According to r2SCAN, CoNi5RuPt5 intermetallic (Pmmm) has a volume of 13.1 Å³ per atom.
At the r2SCAN level, rhenium aluminum silicide (Re8Al7Si9) (P4mm) shows a volume of 13.4 Å³ per atom.
According to r2SCANh, AuTi2Ta(PO4)6 (R3) has a volume of 13.1 Å³ per atom.
According to r2SCAN, silver magnesium oxide (AgMg15O16) (I4/mmm) has a volume of 9.6 Å³ per atom.
At the r2SCAN+U level, barium chromium oxide (Ba3CrO5) (I4/mcm) shows a volume of 17.3 Å³ per atom.
At the r2SCANh level, ClF32K15N16O16 (P1) shows a volume of 15.8 Å³ per atom.
At the r2SCAN level, strontium copper silicide (SrCu2Si) (P6_3/mmc) shows a volume of 19.5 Å³ per atom.
According to r2SCAN, Mn12In4B3 (Im-3m) has a volume of 14.8 Å³ per atom.
At the r2SCAN+rVV10 level, CuAu-ordered GaSb0.5As0.5 (P-4m2) shows a volume of 25.4 Å³ per atom.
At the r2SCAN level, protactinium aluminum carbide (Pa2AlC) (P6_3/mmc) shows a volume of 19.7 Å³ per atom.
According to r2SCAN, iron ruthenium phosphide (FeRuP) (P-62m) has a volume of 11.8 Å³ per atom.
According to r2SCAN+rVV10, BaNa2Pb2Se3Te (R3m) has a volume of 30.5 Å³ per atom.
At the r2SCAN level, Yb2C (P-3m1) shows a volume of 23.2 Å³ per atom.
According to r2SCAN+rVV10, rubidium lithium magnesium iodide (RbLiMg2I6) (P-31m) has a volume of 39.5 Å³ per atom.
In experiments on Al4C3 (R-3m), the volume is 11.42 Å³/atom (diffraction). According to r2SCAN, rhombohedral Al4C3 (R-3m) has a volume of 11.5 Å³ per atom.
At the PBEsol level, NiAu2Tl3Bi3 intermetallic (P-62m) shows a volume of 23.9 Å³ per atom.
At the r2SCANh level, Ba31CaN32SiTi7 (P1) shows a volume of 20.8 Å³ per atom.
At the r2SCAN level, Sc2Fe3Co intermetallic (Cmcm) shows a volume of 14.5 Å³ per atom.
At the r2SCAN level, InOTe2Ti2 (P4/mmm) shows a volume of 23.2 Å³ per atom.
According to r2SCAN, Ni3IrPt6B (Cmcm) has a volume of 13.5 Å³ per atom.
At the r2SCAN level, LaY3Ge3 (R3c) shows a volume of 26.0 Å³ per atom.
At the PBEsol level, Na2RuRhGa4 intermetallic (P4/mmm) shows a volume of 17.2 Å³ per atom.
As measured, SnSe2 (P-3m1) has a volume of 25.73 Å³/atom (diffraction). According to r2SCAN+rVV10, tin selenide (SnSe2) (C2/m) has a volume of 26.3 Å³ per atom.
Measurements on SrGa4O7 (C2/c) find a volume of 14.11 Å³/atom (diffraction). According to HSE06, SrGa4O7 (C2/c) has a volume of 14.3 Å³ per atom.